{"compound": "LiCuRhF6", "space_group": "C2/c, monoclinic", "method": "r²SCAN+U", "largest spin moment within a sphere [μB]": 0.80, "mean spin splitting in the top 1 eV of filled states [eV]": 0.013, "mean spin splitting in the bottom 1 eV of empty states [eV]": 0.041, "best other order less best altermagnet [meV per magnetic atom]": 0.5}
{"compound": "MnIr3", "space_group": "Pmmn, orthorhombic", "method": "DFT (r2SCAN)", "largest spin moment within a sphere [μB]": 3.40}
{"compound": "B20 iron germanide", "space_group": "P213, cubic", "expt.": "ordered moment 1 μB (cubic B20, for Fe, quoted from earlier work)", "method": "DFT (r2SCAN)", "largest spin moment within a sphere [μB]": 2.26, "mean spin splitting in the top 1 eV of filled states [eV]": 0.081, "mean spin splitting in the bottom 1 eV of empty states [eV]": 0.051}
{"compound": "BiOs2O6", "space_group": "C2/c, monoclinic", "method": "DFT (r2SCAN)", "largest spin moment within a sphere [μB]": 0.33, "mean spin splitting in the top 1 eV of filled states [eV]": 0.117, "mean spin splitting in the bottom 1 eV of empty states [eV]": 0.076, "largest spin polarisation of a current [%]": 26, "best other order less best altermagnet [meV per magnetic atom]": 1.6}
{"compound": "TaFeRuZn", "space_group": "F-43m, cubic", "method": "DFT (r2SCAN)", "largest spin moment within a sphere [μB]": 2.18}
{"compound": "FeCuSb", "space_group": "C2/m", "expt.": "FeCuSb (P4/nmm): ordered moment 1.5 μB (for Fe, neutron powder diffraction)", "method": "DFT (r2SCAN)", "largest spin moment within a sphere [μB]": 2.68}
{"compound": "Fe3Rh3Ir2", "space_group": "Pmmm, orthorhombic", "method": "DFT (r2SCAN)", "largest spin moment within a sphere [μB]": 3.32}
{"compound": "La2MnZnN", "space_group": "P4/mmm", "method": "DFT (r2SCAN)", "largest spin moment within a sphere [μB]": 2.92}